Calculated properties

revTPSS run on aluminate sodalite WAl6Ca4O16 [I-43m] finished: elastic constant C33 = 108 GPa, elastic constant C44 = 53.5 GPa, elastic constant C66 = 53.5 GPa
optB88-vdW run on rutile MgF2 finished: energy of formation = -3.80 eV/atom; vs experimental value: formation enthalpy = -1124.2 kJ/mol (sellaite, 298.15 K)
RPBE run on chalcopyrite InAgS2 finished: lattice constant a = 6.026 Å, lattice constant c = 11.630 Å; vs experimental value: a = 5.828, c = 11.19 Å (chalcopyrite, L.T., 298 K)
r2SCAN0 run on CaSiN2 [Pbca], on the r2SCAN structure finished: computed least direct gap = 5.80 eV; vs experimental value: optical gap = 4.5 eV (at an unstated temperature, by diffuse reflectance)
AM05 run on Th2S3 [Pnma] finished: volume = 22.4 Å³/atom; vs experimental value: volume = 23.61 Å³/atom (diffraction)
r2SCAN+rVV10 run on CeVO4 [I41/amd] finished: isotropic shear modulus = 37.6 GPa, isotropic Young's modulus = 101 GPa, isotropic Poisson's ratio = 0.349, elastic constant C11 = 206 GPa, elastic constant C12 = 29.0 GPa, elastic constant C13 = 69.4 GPa
QSGW run on Mo3Zn2O8 [P6_3mc], r2SCAN+U relaxed structure finished: computed least direct gap = 3.51 eV; vs experimental value: smallest direct gap = 1.9 eV (single crystal, photoelectrochemical photocurrent spectrum)
revPBE+D3 run on D022 Al3V finished: net moment = 0.00 μB/atom
DFT-HSE06 run on orthorhombic NbAgO3 [Pbcm] finished: lattice constant a = 5.582 Å, lattice constant b = 5.649 Å, lattice constant c = 15.560 Å; vs experimental value: a = 5.547, b = 5.604, c = 15.642 Å (polycrystal, 295 K, on the paper's own axes)
r2SCAN+D4 run on CsAg5Te3 [P42/mnm] finished: energy of formation = -0.35 eV/atom
r2SCAN+D3 run on InGdBa2Se5 [Cmc2_1] finished: volume = 29.9 Å³/atom; vs experimental value: volume = 29.57 Å³/atom (153 K, diffraction)
RPBE run on marcasite-type RuSb2 [Pnnm] finished: longitudinal speed of sound = 4.92 km/s, transverse speed of sound = 2.95 km/s, Debye temperature = 341 K; vs experimental value: Debye temperature = 359 K (single crystal, calorimetric, specific heat)
rVV10 run on OsCa3LiO6 [R-3c] finished: spin moment of Os = 1.26 μB; vs experimental value: ordered moment = 2.2 μB (for Os, neutron powder diffraction)
DFT-HSE06 run on OsGe2 [C2/m] finished: lattice constant a = 8.988 Å, lattice constant b = 3.082 Å, lattice constant c = 7.690 Å, cell angle β = 119.22 degrees
r2SCAN+D4 run on cubic V3Si finished: bulk modulus = 210 GPa; vs experimental value: bulk modulus = 176 GPa (300 K)
HSEsol run on baryte (BaSO4) finished: bulk modulus = 60 GPa; vs experimental value: bulk modulus = 54.5 GPa (barite, adiabatic)
revPBE+D3 run on Bi2Mg2Ca [P-3m1] finished: volume = 28.6 Å³/atom; vs experimental value: volume = 29.57 Å³/atom (173 K, diffraction)
PBE+D3 run on rhombohedral Bi2Se3 [R-3m] finished: isotropic shear modulus = 23.4 GPa, isotropic Young's modulus = 58.1 GPa, isotropic Poisson's ratio = 0.241, elastic constant C11 = 85.7 GPa, elastic constant C12 = 23.3 GPa, elastic constant C13 = 23.5 GPa; vs experimental value: Bi2Se3 (R-3m): Young's modulus = 110.2 GPa (Se-deficient, Bi-rich, c-axis-oriented film on InP(111), nanoindentation)
MS2 run on GaY [Cmcm] finished: lattice constant a = 4.306 Å, lattice constant b = 10.857 Å, lattice constant c = 4.044 Å; vs experimental value: a = 4.302, b = 10.86, c = 4.073 Å (on the paper's own axes)
PBE+D3 run on α-Al2O3 [R-3c] finished: energy of formation = -3.07 eV/atom; vs experimental value: formation enthalpy = -1675.7 kJ/mol (corundum, single crystal, 298.15 K, combustion calorimetry)
LAK run on chalcopyrite CuAlS2 [I-42d] finished: lattice constant a = 5.379 Å, lattice constant c = 10.537 Å; vs experimental value: a = 5.323 Å
BLYP run on β1-Ni3Si finished: lattice constant a = 3.563 Å; vs experimental value: a = 3.5 Å (L1_2)
optB86b-vdW run on Heusler MnRh2Ge [Fm-3m] finished: volume = 13.6 Å³/atom
PBE0 run on α-VNaO3 [C2/c] finished: computed band gap = 5.80 eV; vs experimental value: band gap = 3.1 eV (powder, 295 K, diffuse reflectance)
r2SCAN0 run on SnF4 [I4/mmm] finished: lattice constant a = 4.042 Å, lattice constant c = 7.825 Å; vs experimental value: a = 4.048, c = 7.93 Å (SnF4 type)
BLYP run on ZnEu2Ge2OS6 [P-42_1m] finished: lattice constant a = 9.624 Å, lattice constant c = 6.313 Å; vs experimental value: a = 9.397, c = 6.159 Å (powder XRD)
PBE+D3 run on α-BiB3O6 [C2] finished: volume = 11.5 Å³/atom; vs experimental value: volume = 11.13 Å³/atom (diffraction)
HSE06+D3 run on TaCl3 [C2/m] finished: computed band gap = 1.21 eV
DFT-r2SCAN run on hcp Y finished: bulk modulus = 42 GPa; vs experimental value: bulk modulus = 41.2 GPa (CRC Handbook value)
DFT-r2SCAN run on 1T-PtS2 finished: energy of formation = -0.45 eV/atom; vs experimental value: formation enthalpy = -26 kcal/mol (298 K)
PBE0 run on Hg3AsS4Cl [P6_3mc] finished: energy of formation = -0.33 eV/atom
revPBE run on zinc-blende AlP [F-43m] finished: elastic constant C33 = 123 GPa, elastic constant C44 = 60.0 GPa, elastic constant C66 = 60.0 GPa